Computed values

With r²SCAN+rVV10, we obtain for MoNbSiTi (P4mm, #99) (in the TiNbMoGa lattice) a calculated VBM–CBM gap of 0.00 eV.
With GGA-PBEsol, we obtain for O₈SnSrV₂ (P3̄m1, #164) a minimum optical phonon frequency ω_min at the Γ point (imaginary modes negative) of -55.67 cm-1, an average high-frequency dielectric constant of 3.672, a polarization-averaged long-wavelength refractive index of 1.916 and a ne − no of -0.073.
Calculations on AlB2-type hafnium diboride with r²SCAN yield a ρ0λ along c of 23.03 10⁻¹⁶ Ω m².
Calculations on GaIn₃N₄ (I4̄2m, #121) ((001) in-plane biaxial strain of +3%) with r²SCAN yield a (001) out-of-plane strain of -4.090 %.
Calculations on MgO₂Zn (R3m, #160) (pressure: 10 GPa) with HSE06+BSE yield a refractive index n at 589 nm with electron-hole interaction of 1.966.
With SG4, we obtain for AlInS₂ (C2/c, #15) (in the InAlSe₂ lattice) a minimum optical phonon frequency ω_min at the Γ point (imaginary modes negative) of 21.41 cm-1.
With HSE, we obtain for Nb₂W₃Zr (P4/mmm, #123) (in the MoNb₂W₃ lattice) (remark: without LO-TO splitting) a highest phonon wavenumber at q = 0 (without LO–TO splitting) of 271 cm-1.
Calculations on CsI₄KPd (Pmmm, #47) with r²SCAN yield a volume per atom of 47.3 Å³/atom.
With PET-OMat-S+D3(BJ) (machine-learned potential), we obtain for GeSbSe3 (R-3) (+1% uniaxial strain along [1-100]) a strain energy per atom of 0.396 meV per atom and a uniaxial stress (+ tensile, − compressive) of 0.418 GPa.
With HISS, we obtain for BaNi2Ge2O7 (I4/mmm) (remark: not the ground state) a volume per atom of 10.5 Å³/atom.
With PET-OMat-S (machine-learned potential), we obtain for PdPtRhZr (Pmmm, #47) (remark: without LO-TO splitting) a highest phonon wavenumber at q = 0 (without LO–TO splitting) of 195 cm-1.
With PET-OMat-S (machine-learned potential), we obtain for BaN₂Si (I4̄2d, #122) (ε_biax = +2.4% in the (110) plane, all other strains zero) (remark: without LO-TO splitting) a highest phonon wavenumber at q = 0 (without LO–TO splitting) of 888 cm-1.
With r²SCAN, we obtain for tetragonal diplatinum silicide (+1% [001] uniaxial strain) a lattice parameter a of 3.931 angstrom, a c-axis lattice parameter of 6.020 angstrom, a crystallographic density Dx of 14.93 g/cc, a mean NN distance of 2.476 angstrom, a smallest first-neighbour distance of platinum of 2.476 angstrom and a distance from Pt to its farthest first-shell neighbor of 3.010 angstrom. When unstrained Pt2Si (I4/mmm) is measured, a = 3.933, c = 5.91 Å. When unstrained Pt2Si (α, ZrH2 type, I4/mmm) is measured, the density is 15.196 g/cm³ (at 34 at.% Si, X-ray density).
With PET-OMat-S (machine-learned potential), we obtain for KSSeY (C2/m, #12) a Hill-averaged shear modulus GH of 21.50 GPa, a Young's modulus (Voigt–Reuss–Hill average) of 54.20 GPa, a frequency of the highest optical mode at Γ in the computed cell of 244.9 cm-1, a ΔH_mix relative to KYS₂ (P3̄m1) and KYSe₂ (P3̄m1) of 6.747 meV per atom, a νH of 0.260 and an aggregate compressional wave velocity VP of 4.343 km s⁻¹.
With r²SCAN, we obtain for ScPd2Mg2 (P-3m1) a crystallographic density Dx of 5.228 g/cc, a mean NN distance of 2.731 angstrom, a lattice parameter a of 4.515 angstrom, a c-axis lattice parameter of 5.514 angstrom and a ⟨d⟩ from the Mg site to its 11 NNs of 3.002 angstrom.
With GGA-PBEsol, we obtain for C₆GeSi₅ (P4̄m2, #115) a calculated minimum direct energy gap of 1.267 eV.